{"compound": "B3P2As", "space_group": "I-4m2", "system": "-0.5% uniaxial strain along [100]", "method": "GW (G0W0@PBE)", "computed Eg (direct) [eV]": 1.801}
{"compound": "BiSbSe₃", "system": "2D sheet", "method": "r2SCAN", "remark": "doubtful", "electron affinity (EA) [eV]": 4.94}
{"compound": "Ru₅Co₃Al₈", "space_group": "Pmmm, #47", "method": "PET-OMat-S (machine-learned potential)", "wavenumber of the lowest-lying optical phonon at the Brillouin zone centre (negative if imaginary) [cm⁻¹]": 100.3}
{"compound": "K₂MgHfO₄", "space_group": "C2/m, #12", "system": "under uniaxial strain of +2% in the [001] direction, other dimensions fixed", "method": "PBE", "strain energy [meV/atom]": 2.711, "uniaxial stress (+ tensile, − compressive) [GPa]": 3.013}
{"compound": "Ba5Cl2Br8", "space_group": "P4/n", "method": "PBEsol", "mass per unit volume [g/cm3]": 4.577, "average nearest-neighbor distance [angstrom]": 3.178, "lattice parameter along the a axis [angstrom]": 11.86, "c-axis length [angstrom]": 7.211, "mean distance d_avg of the 8 nearest atoms from the Ba site [angstrom]": 3.254}
{"compound": "PTaO4", "space_group": "Cmmm", "method": "TPSS", "computed VBM–CBM gap [eV]": 0.00}
{"compound": "Zr2N2ClBr", "system": "sheet", "method": "r2SCAN", "remark": "doubtful", "ionisation energy [eV]": 6.89}
{"compound": "Hf₃ZrO₈", "space_group": "Amm2, #38", "method": "PET-OMAD-S (machine-learned potential)", "cell volume per atom [Å³/atom]": 10.9}
{"compound": "Al₄As₃Sb", "space_group": "Cm, #8", "system": "(010) biaxial strain, ε = +1%", "method": "PBEsol", "computed Eg (direct) [eV]": 0.770}
{"compound": "CaMg3H8", "space_group": "Immm", "system": "at 6 GPa", "method": "r2SCAN0", "computed Eg (direct) [eV]": 5.496}
{"compound": "SnO₂", "space_group": "P3₂21, #154", "method": "PBEsol", "remark": "doubtful", "directionally averaged hole effective mass (harmonic mean) [m_e]": 3.904}
{"compound": "GaAl₂As₃", "space_group": "I4̄m2, #119", "method": "PBEsol", "shear modulus (VRH average) [GPa]": 40.53, "Young's modulus (Voigt–Reuss–Hill average) [GPa]": 102.2}
{"compound": "Ni₃Fe", "space_group": "I4/mmm, #139", "method": "PBE", "remark": "doubtful: it includes the strain energy of another functional's geometry", "heat of formation [eV per atom]": -0.06}
{"compound": "Al₂B₂N₃As", "space_group": "P3m1, #156", "method": "PBE+D3(BJ)", "density of states N(E) averaged over approximately EF ± 0.4 eV [states/eV per atom]": 0.098}
{"compound": "wurtzite MgSe", "space_group": "P63mc", "method": "PBEsol", "static dielectric constant": 7.3}
{"compound": "Mg₃ZnO₄", "space_group": "Pm3̄m, #221", "system": "applied [001]–[110] shear of +0.75%", "method": "HSEsol", "computed Eg (direct) [eV]": 5.135}
{"compound": "MgCdZnSe3", "space_group": "P3m1", "method": "PBE", "bulk elastic modulus [GPa]": 48}
{"compound": "Li2NbBiSe6", "space_group": "R-3", "system": "at 6 GPa", "method": "WC", "density of states N(E) averaged over approximately EF ± 0.2 eV [states/eV per atom]": 0.470}
{"compound": "ScF3", "space_group": "Pm-3m", "expt.": "volume = 16.15 Å³/atom (300 K, diffraction)", "method": "PET-MAD-S 1.6 (machine-learned potential)", "cell volume per atom [Å³/atom]": 16.4}
{"compound": "BiTaSe₄", "space_group": "Cm, #8", "system": "(100) biaxial strain, ε = -1%", "method": "PBE+D3(BJ)", "density of states N(E) averaged over approximately EF ± 0.2 eV [states/eV per atom]": 0.329, "strain energy [meV/atom]": 2.036, "average in-plane stress (σxx + σyy)/2 (tensile > 0) [GPa]": -1.155}
{"compound": "δ′-Ti₂N", "system": "(001) biaxial strain, ε = -1.6%", "method": "PBE", "density of states N(E) averaged over approximately EF ± 0.2 eV [states/eV per atom]": 0.413, "strain energy [meV/atom]": 9.749, "average in-plane stress (σxx + σyy)/2 (tensile > 0) [GPa]": -7.855}
{"compound": "Ca₂PbMnO₆", "space_group": "I4/m, #87", "method": "PBE", "remark": "doubtful", "electron effective mass [m_e]": 0.36}
{"compound": "HfZrO4", "space_group": "P-4m2", "system": "+6.75% shear strain between [001] and [110]", "method": "GW (G0W0@PBE)", "computed Eg (direct) [eV]": 6.033}
{"compound": "InAl3O6", "space_group": "Cm", "system": "+2.4% biaxial strain in the (010) plane", "method": "r2SCAN", "cell volume per atom [Å³/atom]": 10.9}